Simulation summary

We ran PBEsol on L21 FeNi2Ga (parallel spin configuration) and found that its net magnetic moment μ is 0.80 Bohr magnetons per atom. Experiment gives FeNi2Ga (orthorhombic martensite) a saturation moment per atom of 0.792 μB (5 K).
When Sr2VGeO6 [Fm-3m] (shear strain of +2.25% between the [001] and [110] directions) is calculated with r2SCAN, the net magnetic moment μ is 0.10 Bohr magnetons per atom.
When Gd2MoO6 [I-42m] (at 12 GPa) is calculated with PBEsol, the net magnetic moment μ is 1.56 Bohr magnetons per atom.
When V2Pt6B [Fm-3m] is calculated with LDA, the net magnetic moment μ is 0.55 Bohr magnetons per atom.
When CoPtAs [F-43m] (in the unit cell of CoNiAs) is calculated with HSE06, the net magnetic moment μ is 0.33 Bohr magnetons per atom.
When Co3Ni5 [P4/mmm] (on the lattice of Co3Cu5) is calculated with HSE06, the net magnetic moment μ is 1.17 Bohr magnetons per atom.
When Co6Cu2FeNi [Amm2] is calculated with r2SCAN, the net magnetic moment μ is 1.41 Bohr magnetons per atom.
We ran MVS on Ni9AuSn2 [P4/mmm] and found that its net magnetic moment μ is 0.21 Bohr magnetons per atom.
When PdNO2F6 [Cmmm] is calculated with SOGGA, the net magnetic moment μ is 0.10 Bohr magnetons per atom.
When RuInO4 [P21/c] is calculated with r2SCAN, the net magnetic moment μ is 0.48 Bohr magnetons per atom.
We ran HSE06 on LaMnSbO6 [P312] ((0001) plane strained biaxially by +1%) and found that its net magnetic moment μ is 0.33 Bohr magnetons per atom.
When Fe5Co3NiPd [Cm] (+1.5% [010] uniaxial strain) is calculated with v2-sregTM, the net magnetic moment μ is 2.03 Bohr magnetons per atom.
When V4O9 [Pnma] (+1.5% uniaxial strain along [010], other dimensions held) is calculated with HISS, the net magnetic moment μ is 0.15 Bohr magnetons per atom.
When L12 CrPt3 [Pm-3m] (+3% biaxial strain in the (110) plane, other dimensions held) is calculated with WC, the net magnetic moment μ is 0.69 Bohr magnetons per atom. Experiment gives unstrained Cr0.25Pt0.75 (Pm-3m) a saturation moment per atom of 0.63 μB (spontaneous magnetization).
We ran BEEF-vdW on Mn2Au3 [I4/mmm] and found that its net magnetic moment μ is 1.65 Bohr magnetons per atom.
When Mn5Al6 [Immm] is calculated with r2SCAN, the net magnetic moment μ is 1.29 Bohr magnetons per atom.
When MnAs2O6 [P-31m] (uud spin arrangement) is calculated with PBEsol, the net magnetic moment μ is 0.19 Bohr magnetons per atom.
We ran LDA on Fe2CoPtNi2 [P4mm] and found that its net magnetic moment μ is 1.36 Bohr magnetons per atom.
When MnPtNi2 [P4/mmm] (at 2.5 GPa) is calculated with HSE06, the net magnetic moment μ is 1.55 Bohr magnetons per atom.
When Fe3Mn2Pt4Ni3 [P2/m] is calculated with r2SCAN (remark: not the ground state), the net magnetic moment μ is 1.71 Bohr magnetons per atom.
When UAsTe [P4/nmm] is calculated with MS0, the net magnetic moment μ is 0.83 Bohr magnetons per atom. Measurements on UAsTe (I4/mmm) find a saturation moment per atom of 0.43 μB (magnetization).
When Cr3Co [Pm-3n] is calculated with PBEsol, the net magnetic moment μ is 0.33 Bohr magnetons per atom.
When Mn5Pt [Cmmm] (+3.38% shear strain between [001] and [100]) is calculated with PBEsol, the net magnetic moment μ is 0.00 Bohr magnetons per atom.
We ran PBEsol on Pd3NiAu2 [P4/mmm] (AFM stacking of FM (100) layers) and found that its net magnetic moment μ is 0.00 Bohr magnetons per atom.
When Co3Ni2AgIn2 [R3m] (on the lattice of Pd3Ni2AgIn2) is calculated with optB88-vdW, the net magnetic moment μ is 0.64 Bohr magnetons per atom.
We ran LDA on MnAu3Ga [P21/m] (ferromagnetic) and found that its net magnetic moment μ is 0.80 Bohr magnetons per atom.
We ran LDA on VW3O8 [Immm] and found that its net magnetic moment μ is 0.05 Bohr magnetons per atom.
We ran r2SCAN on Fe3Co3Pt2 [Fmmm] (-2.25% biaxial strain in the (010) plane, other dimensions held) (remark: doubtful: it relaxed to a cell whose proportions differ from the given one's by over 8%) and found that its net magnetic moment μ is 1.93 Bohr magnetons per atom.
We ran LDA on MnPbTeO6 [P312] (remark: not the ground state) and found that its net magnetic moment μ is 0.33 Bohr magnetons per atom.
We ran M06-SX on Y2CoAuO6 [R-3] and found that its net magnetic moment μ is 0.20 Bohr magnetons per atom.
We ran HSE06 on RbMgCrI6 [P312] and found that its net magnetic moment μ is 0.33 Bohr magnetons per atom.
When IrNi6Cu5 [Immm] is calculated with PBEsol, the net magnetic moment μ is 0.12 Bohr magnetons per atom.